Calculations on MoO6Sr3 (#12) (-1.5% [010] uniaxial strain) with GW (G0W0 from r2SCAN) yield a calculated band gap of 3.92 eV.
Calculations on BHf2Pt6 (#225) with DFT (PBEsol) yield a calculated band gap of 0.00 eV.
With r2SCAN meta-GGA, we obtain for Ag2V (#63) a calculated band gap of 0.00 eV.
In the lab, unstrained La2Sn2O7 (pyrochlore, Fd-3m) shows a band gap of 4.5 eV. Calculations on lanthanum stannate pyrochlore (+1.5% [110] uniaxial strain) with GW (G0W0 from r2SCAN) yield a calculated band gap of 4.54 eV.
With r2SCAN+SOC, we obtain for CMgMoNb (#164) (fixed NbMoInC cell) a calculated band gap of 0.00 eV.
With HSE06 hybrid DFT, we obtain for Al3CuMo2 (#123) (-1% (001) biaxial strain) a calculated band gap of 0.00 eV.
Calculations on InAlPSb (P21/m) (+1% biaxial strain in the (001) plane) with r2SCAN meta-GGA yield a calculated band gap of 0.00 eV.
With DFT (PBEsol), we obtain for HfTiC (R3m) a calculated band gap of 0.00 eV.
With HSE06 hybrid DFT, we obtain for Al2NP (#160) (8 GPa) a calculated band gap of 0.33 eV.
With HSE06 hybrid DFT, we obtain for UCuAs2 (P4/nmm) (+0.5% biaxial strain in the (001) plane) a calculated band gap of 0.00 eV.
Calculations on Bi4MgO8Sr (#8) with RS-DDH yield a calculated band gap of 3.46 eV.
With DFT-LDA, we obtain for F6In2MoNa (#123) (P4/mmm ordering, 67% unlike pairs) a calculated band gap of 0.00 eV.
Calculations on RhCo3Ni2Al6 (I4/mmm) with HSE06 hybrid DFT yield a calculated band gap of 0.00 eV.
With DFT (PBEsol), we obtain for FeNSc3 (#221) a calculated band gap of 0.00 eV.
With vdW-DF-cx, we obtain for hexagonal Sb2Te (#164) a calculated band gap of 0.00 eV.
With HSE06 hybrid DFT, we obtain for layered hexagonal MgMoN2 a calculated band gap of 1.28 eV.
With rMS-RPBEl, we obtain for C4H5N3O2 (P1) (+3% uniaxial strain along [100]) a calculated band gap of 2.54 eV.
With N12, we obtain for AsBiLu4Sb2 (#166) (R-3m ordering, 40% unlike pairs) a calculated band gap of 0.00 eV.
With HSE06 hybrid DFT, we obtain for ordered BeSiP1.5As0.5 (#42) (P1 ordering, 67% unlike pairs) a calculated band gap of 1.49 eV.
With HSE06 hybrid DFT, we obtain for MgPb3Se4 (#166) (-1.5% [1-100] uniaxial strain) a calculated band gap of 0.60 eV.
With SG4, we obtain for Hf4AlC2Se (P-6m2) a calculated band gap of 0.00 eV.
With r2SCAN meta-GGA, we obtain for As3Ga7P2Sb2 (#8) (2 GPa) a calculated band gap of 0.68 eV.
With HISS, we obtain for CaNi2Pd2Al6 (Amm2) a calculated band gap of 0.00 eV.
As measured, unstrained GdNbO4 (monoclinic fergusonite, C2/c) has a band gap of 4.93 eV (powder, UV-vis diffuse reflectance). Calculations on M-gadolinium niobate (+3% (001) biaxial strain) with mBEEF yield a calculated band gap of 4.07 eV.
Calculations on Cu3La2O6Y (#12) (-1.5% (001) biaxial strain) with DFT-LDA yield a calculated band gap of 2.53 eV.
With r2SCAN+SOC, we obtain for AgCu3Pb2Te6 (#1) a calculated band gap of 0.00 eV.
Calculations on Mo2CrNiN (P4/mmm) (on the lattice of Mo2CrPtN) with TPSS yield a calculated band gap of 0.00 eV.
With HSE12, we obtain for ordered Mg0.25Cd0.25Zn0.5Te (#156) a calculated band gap of 2.33 eV.
Calculations on AlGaV2O8 (Cm) (on the lattice of AlGaNb2O8) with HSE06 hybrid DFT yield a calculated band gap of 3.51 eV.
Calculations on titanium sesquisulfide (#148) (+1.5% [11-20] uniaxial strain) with HSE06 hybrid DFT yield a calculated band gap of 0.00 eV.
With r2SCAN meta-GGA, we obtain for AgC2Li (#187) a calculated band gap of 1.48 eV.
With PBEsol+DMFT, we obtain for molybdenum iron boride (#127) (+0.8% (110) biaxial strain) a calculated band gap of 0.00 eV.